DFT results

- ScInN2 (Cmmm), 1 + 1 superlattice: B1WC theoretical band gap 2.50 eV
- ZrSeS (R-3m), 2 + 2 superlattice: HSE06 theoretical band gap 1.22 eV [experiment: ZrSeS (alloy, P-3m1): band gap = 1.32 eV (optical absorption)]